Within PBEsol, Pt substituting for Hg in Cu2HgSnTe4 [I-42m] (1 in 4) is found to have a calculated gap between filled and empty levels of 0.000 eV.
Experimentally, MgO (Fm-3m) has an electron affinity of 1 eV. magnesium oxide (11-20) [P6$_3$mc, No. 186] (8.1 Å slab) was studied in BEEF-vdW, where its electron affinity equals 3.0 eV.
orthorhombic perovskite CoNaF$_3$ was studied in PBEsol (remark: not the ground state), where its energy of formation equals -2.1 eV per atom.
Within N12, a (101) film of Ru$_2$WTa$_3$ (~9 Å slab cut parallel to {310} of the cubic parent structure, with Cu occupying the outermost Ru sites) is found to have a density of states within about 0.2 eV of the Fermi level of 0.869 states/eV per atom.
Within WC, PdNaO$_6$I (11-20) [P312, No. 149] (7.7 Å slab) is found to have a work function of 6.2 eV.
Within SevenNet-0 (machine-learned potential), Cd4Al3GaAs4S4 [R3m] is found to have an elastic Debye temperature of 236.2 K.
Within HSE06, 2H-strontium nickelate (remark: doubtful: the cell is unstable against strain in DFT) is found to have an elastic constant C11 of 185.9 GPa, an elastic constant C12 of 61.80 GPa, an elastic constant C13 of 36.45 GPa, an elastic constant C33 of 303.3 GPa and an elastic constant C44 of -17.39 GPa.
Within MACE-MPA-0 (machine-learned potential), V2WFe [Fm-3m] is found to have a volume of 13 Å³ per atom.
Within PBEsol, titanium monosilicide [Cmmm, No. 65] is found to have a density of states within about 0.4 eV of the Fermi level of 0.593 states/eV per atom.
FeTi$_5$N$_6$ (010) [C2/m, No. 12] (8.9 Å slab) was studied in HSE12s (remark: not the ground state), where its net moment equals 0.3 μB per atom.
Within rev-vdW-DF2, a sheet of zinc perrhenate [P-3m1, No. 164] (1 monolayer) is found to have a cleavage energy of 0.3 J/m².
Experimentally, GeS (Pnma) has a band gap of 1.59 eV (single crystal, room-temperature absorption). germanium monosulfide [P6$_3$mc, No. 186] was studied in HISS, where its calculated band gap equals 0.5 eV.
Within HSE06, the neutral point defect V$_{In}$ in ordered TiIn$_{0.5}$Ga$_{0.5}$ [P4/mmm, No. 123] (cell size N$_{atoms}$ = 32) is found to have a density of states within about 0.4 eV of the Fermi level of 0.541 states/eV per atom.
V$_2$Se$_5$ [Pmmn, No. 59] was studied in vdW-DF3-opt2 (remark: doubtful: it includes the strain energy of another functional's geometry), where its energy of formation equals -0.3 eV per atom.
Within OFR2, Ba$_2$OHI [C2/m, No. 12] is found to have a hole mass (harmonic mean over directions) of 2.392 m_e.
Zn$_2$Ag$_6$Au (110) [C2/m, No. 12] (11.4 Å slab) was studied in PBEsol, where its work function equals 4.3 eV.
vanadium digermanide [I4/mmm, No. 139] was studied in PBEsol+DMFT, where its largest lasting moment of a d shell in the paramagnet equals 0.194 μB, its largest instantaneous moment of a d shell equals 1.893 μB and its mass enhancement of the quasiparticles equals 1.237.
Within HISS, IrFe$_5$ [P4/mmm, No. 123] is found to have a net moment of 2.7 μB per atom.
The neutral point defect V$_{P}$ in a sheet of ZrP$_2$O$_6$F$_2$ (cell size N$_{atoms}$ = 33) was studied in r2SCAN, where its net spin moment of the cell equals 1 μB and its largest spin moment on one atom equals 0.392 μB.
The neutral point defect V$_{Pd}$ (next to 3 Ag, 6 Pd and 5 Sc) in AgPd$_4$Sc$_3$ [R-3m, No. 166] (32-atom supercell, elemental reference states) was studied in optB88-vdW (remark: doubtful: it includes the strain energy of another functional's geometry), where its defect formation energy equals 1.5 eV.
SrBeSbH [P3m1] was studied in HISS+SOC, where its calculated smallest direct gap equals 2.819 eV.
Within rSCAN, MnFrCl$_3$ [P6$_3$/mmc, No. 194] is found to have a largest spin moment on one atom of 4.509 μB.
Within r2SCAN, the point defect C$_{B}$ in NiRh$_2$YB [P2/m, No. 10] (site fraction 1/6) is found to have a density of states within about 0.4 eV of the Fermi level of 0.287 states/eV per atom.
Within HSE06, ordered In$_{0.2}$Al$_{0.8}$P (100) [I-4, No. 82] (4.4 Å slab) is found to have an electron affinity of 4.6 eV.